Calculated properties

We ran WC on trigonal Li2F [P-3m1] and found that its calculated band gap is 0.00 eV.
When tetragonal GaAl2As3 [I-4m2] (under biaxial strain of +2% in the (001) plane) is calculated with HSE06@PBE, the calculated band gap is 1.48 eV.
When BiBr [C2/m] (on the lattice of BiI) is calculated with r2SCAN0, the calculated band gap is 1.91 eV.
We ran r2SCAN meta-GGA on trigonal Si3C2Sn [P3m1] (under biaxial strain of +1.2% in the (0001) plane) and found that its calculated band gap is 0.00 eV.
When monoclinic In4AlPAs4 [Cm] (under biaxial strain of -3% in the (010) plane) is calculated with HSE06@PBE, the calculated band gap is 0.90 eV.
Experimentally, Ga4PAs3 (alloy, F-43m) has a band gap of 1.72 eV (film, photoluminescence). We ran HSE06@PBE on Ga4PAs3 [P3m1] (at 1.5 GPa) and found that its calculated band gap is 1.33 eV.
We ran r2SCAN meta-GGA on tetragonal Cd4SeTe3 [P-4m2] and found that its calculated band gap is 1.02 eV.
When Mo4S5Se3 [Pm] (Pm order with 50% unlike pairs) is calculated with HSE06 hybrid DFT, the calculated band gap is 1.27 eV.
Measurements on Mo2S3Se (alloy, P63/mmc) find an optical gap of 1.79 eV (1 layer, photoluminescence). We ran HSE06@PBE on trigonal Mo2S3Se [P-3m1] and found that its calculated band gap is 1.01 eV.
We ran HSE06 hybrid DFT on rhombohedral ScZnAlO4 [R3m] (under biaxial strain of -2.4% in the (0001) plane) and found that its calculated band gap is 5.10 eV.
Experiment gives unstrained Si (4-layer polytype, P63/mmc) a band gap of 1.2 eV (optical transmission). We ran GW (G0W0@LDA) on hexagonal diamond Si [P63/mmc] (-2.25% biaxial strain in the (0001) plane) and found that its calculated band gap is 1.01 eV.
Measurements on WS2 (R3m) find an optical gap of 2.07 eV (3R). We ran GW (G0W0@PBE) on 3R-tungsten disulfide [R3m] and found that its calculated band gap is 1.30 eV.
When trigonal WNb3S7Se [P3m1] (pressurized to 3 GPa) is calculated with rev-vdW-DF2, the calculated band gap is 0.00 eV.
When TiTaSi4 [P21/m] is calculated with WC, the calculated band gap is 0.00 eV.
When trigonal TiZr2S4Se2 [P-3m1] is calculated with HSEsol (remark: doubtful: the step to a band edge, which was taken from another method's bands, may not hold here), the calculated band gap is 0.53 eV.
In experiments on unstrained SiO2 (quartz, P3121), the band gap is 9.3 eV (single crystal, 298 K, indirect). We ran HSE06@PBE on hexagonal silica (SiO2) [P6222] (+1% [1-100] uniaxial strain) and found that its calculated band gap is 7.51 eV.
We ran DFT (PBEsol) on Ti2TaNi2PdGe3 [Amm2] (+1.5% biaxial strain in the (001) plane, other dimensions held) and found that its calculated band gap is 0.00 eV.
When trigonal W2SeTe3 [P3m1] is calculated with HSE06@PBE, the calculated band gap is 1.16 eV.
Measurements on MgGeN2 (Pna21) find a band gap of 4.28 eV (film, optical transmittance). When monoclinic magnesium germanium nitride (MgGeN2) [P21/c] (under biaxial strain of -2% in the (010) plane) is calculated with HSE06 hybrid DFT, the calculated band gap is 3.82 eV.
We ran MS2 on hexagonal Au2B3 [P63/mmc] and found that its calculated band gap is 0.00 eV.
When rhombohedral TaNbFe4In2 [R-3m] (under biaxial strain of -1.2% in the (0001) plane) is calculated with PBE+SOC, the calculated band gap is 0.00 eV.
Measurements on unstrained BN (hexagonal, P63/mmc) find a band gap of 6.4 eV (approximate). We ran DFT (PBEsol) on wurtzite boron nitride (+1.2% [1-100] uniaxial strain) and found that its calculated band gap is 4.98 eV.
Experiment gives unstrained CoB (Pnma) a band gap of 0 eV (a metal, no gap). When orthorhombic cobalt monoboride (CoB) [Cmcm] (under uniaxial strain of +2.4% in the [100] direction, other dimensions fixed) is calculated with DFT-LDA, the calculated band gap is 0.00 eV.
We ran r2SCAN meta-GGA on monoclinic K2ClBr [C2/m] ([100], [010] shear strain component = +6.75%) and found that its calculated band gap is 5.23 eV.